Calculated properties

Experimentally, Ge1 S3 Sn1 (P21/c) has a band gap of 2.23 eV. r2SCANh gives Ge1 S3 Sn1 (space group P2<sub>1</sub>/c) a theoretical minimum vertical gap between the valence and conduction bands of 2.55 eV.